First-principles data

compound	symmetry	system	experiment	functional	remark	result
BaPbHf2O6	Pmm2, #25	uniaxially strained by +0.8% along [001]	-	GGA-PBEsol	-	cell parameter a 4.126 Å; b-axis lattice constant 8.243 Å; c 4.180 Å; ρ_calc 9.315 g cm⁻³; nearest-neighbor distance averaged over all atoms 2.176 Å; minimum distance from Ba to its nearest neighbors 2.852 Å
Cs6OCl4	R-3c, #167	-	a = 13.247, c = 16.58 Å (diffraction)	GGA-PBE	-	cell parameter a 13.58 Å; c 16.95 Å; ρ_calc 3.517 g cm⁻³; nearest-neighbor distance averaged over all atoms 3.135 Å
HfTa2C3	P-3m1, #164	-	-	GGA-PBE	-	cell parameter a 3.205 Å; c 7.847 Å; ρ_calc 13.71 g cm⁻³; nearest-neighbor distance averaged over all atoms 2.257 Å; minimum distance from Hf to its nearest neighbors 2.305 Å; distance from Hf to its farthest first-shell neighbor 2.305 Å
trigonal elemental selenium	P3221, #154	uniaxially strained by -0.8% along [11-20]	unstrained Se (P3121): a = 4.366, c = 4.954 Å (powder, X-ray diffraction reference card); unstrained Se (metallic, P3121): density 4.79 g/cm³ (298 K)	PBE+D3(BJ)	-	cell parameter a 4.040 Å; c 5.153 Å; ρ_calc 5.430 g cm⁻³; nearest-neighbor distance averaged over all atoms 2.448 Å; minimum distance from Se to its nearest neighbors 2.448 Å; distance from Se to its farthest first-shell neighbor 2.449 Å
InVTe3	P3m1, #156	-	-	PBE+D3(BJ)	-	cell parameter a 4.110 Å; c 10.04 Å; ρ_calc 6.202 g cm⁻³; nearest-neighbor distance averaged over all atoms 2.768 Å; minimum distance from Te to its nearest neighbors 2.750 Å; distance from Te to its farthest first-shell neighbor 2.796 Å
BaTi2Sb2S	P4/mmm, #123	-	-	GGA-PBEsol	-	cell parameter a 4.675 Å; c 6.494 Å; ρ_calc 5.951 g cm⁻³; nearest-neighbor distance averaged over all atoms 2.673 Å; minimum distance from Ti to its nearest neighbors 2.337 Å; distance from Ti to its farthest first-shell neighbor 2.337 Å
Mo6InS8 Chevrel phase	-	ε_biax = -0.75% in the (0001) plane	unstrained Mo6InS8 (rhombohedral, R-3): a = 9.46, c = 10.68 Å (hexagonal axes)	GGA-PBEsol	-	cell parameter a 9.138 Å; c 11.09 Å; ρ_calc 5.885 g cm⁻³; nearest-neighbor distance averaged over all atoms 2.404 Å; minimum distance from In to its nearest neighbors 2.621 Å; distance from In to its farthest first-shell neighbor 2.621 Å
nickel monoboride	Cmcm, #63	uniaxially strained by -0.75% along [001]	NiB (oC8, Cmcm): a = 2.93 Å (on the paper's own axes); unstrained NiB (Cmcm): density 7.195 g/cm³ (X-ray)	GGA-PBEsol	-	cell parameter a 2.905 Å; b-axis lattice constant 7.309 Å; c 2.947 Å; ρ_calc 7.378 g cm⁻³; nearest-neighbor distance averaged over all atoms 1.931 Å; minimum distance from B to its nearest neighbors 1.781 Å
LaMnCo	Imma, #74	ε_biax = +3% in the (001) plane	-	GGA-PBE	-	cell parameter a 5.562 Å; b-axis lattice constant 5.596 Å; c 6.858 Å; ρ_calc 7.865 g cm⁻³; nearest-neighbor distance averaged over all atoms 2.687 Å; minimum distance from La to its nearest neighbors 2.834 Å
Mn3Pt	P-4m2, #115	-	-	GGA-PBEsol	-	cell parameter a 3.660 Å; c 3.762 Å; ρ_calc 11.86 g cm⁻³; nearest-neighbor distance averaged over all atoms 2.572 Å; minimum distance from Mn to its nearest neighbors 2.572 Å; distance from Mn to its farthest first-shell neighbor 2.677 Å
Co4AgCu3	I4/mmm, #139	uniaxially strained by +2.4% along [001]	-	GGA-PBE	-	cell parameter a 3.526 Å; c 15.85 Å; ρ_calc 9.008 g cm⁻³; nearest-neighbor distance averaged over all atoms 2.493 Å; minimum distance from Cu to its nearest neighbors 2.493 Å; distance from Cu to its farthest first-shell neighbor 2.720 Å
VFe3N	P4/mmm	-0.5% biaxial strain in the (110) plane	-	GGA-PBEsol	doubtful	cell parameter a 3.658 Å; c 3.813 Å; ρ_calc 7.564 g cm⁻³; nearest-neighbor distance averaged over all atoms 1.994 Å; minimum distance from V to its nearest neighbors 1.907 Å; distance from V to its farthest first-shell neighbor 1.907 Å